formula; space group; case; expt.; functional; remark; net moment [μB/atom]
α-O; #12; pressurized to 4.5 GPa; -; PBEsol+SOC; -; 1.0
Pt4Ni3Ga; I4/mmm; -; -; LDA; -; 0.3
Cs2FeBrF6; I4/mmm; -1.2% uniaxial strain along [110]; -; HSE12; -; 0.5
Mg6Cr; #225; -; -; r2SCAN; not the ground state; 0.5
Fe9Hf2Sc; #166; uniaxial [0001] strain of -1.5%; -; r2SCAN; -; 1.5
inverse Heusler AlCoMn2; -; -; net moment 0.482 μB/atom (on a polycrystal); PBEsol+SOC; doubtful; 0.5
MnK2F5; #123; -; -; r2SCANh; not the ground state; 0.5
Co5USi3; #123; under biaxial strain of +2.25% in the (001) plane; -; PBEsol; -; 0.6
FePt3B4; Pmm2; -; -; TM; -; 0.1
MnRu4Pb3; I4/mmm; -0.8% biaxial strain in the (001) plane; -; HISS; -; 0.0
FeCaSrGeO6; #216; lattice fixed to that of SrCaFeSnO6; -; r2SCAN; -; 0.4
CoIr3; #44; two-up, one-down spin sequence; -; PBEsol; -; 0.2
Mo3Ni2O8; #186; under biaxial strain of +2% in the (0001) plane; -; MS-PBEl; doubtful: a label or description may not fit the structure that was computed; 0.3
InCu3O6; #65; -; -; PBEsol; -; 0.1
NbNiO3; #167; -; -; PBEsol; -; 0.2
SnVO2; #166; -; -; HSE06; -; 0.5
CuCl2; -; free-standing 2D crystal, uniaxially strained in-plane by -2.4%, normal to a shortest lattice vector; -; r2SCAN; doubtful; 0.3
AlFeCo7Ta3; #156; -; -; LDA; -; 0.3
Al3CoMn2; #123; under biaxial strain of -1.5% in the (001) plane; -; r2SCAN-L; -; 0.8
NiCo3Pt; #160; under uniaxial strain of +1.5% in the [010] direction, other dimensions fixed; -; r2SCAN; -; 1.3
FeCdC2O6; #148; AFM, alternating (10-10) planes; -; PBEsol; -; 0.0
Rh4CoCr2V; #139; pressurized to 6 GPa; -; PBEsol; doubtful: the k-mesh, or the interpolation on it, may be too coarse; 0.2
SnGd3C; #221; -; -; optPBE-vdW; -; 4.3
Cu2EuSi2; #139; -; -; PBEsol+SOC; -; 1.3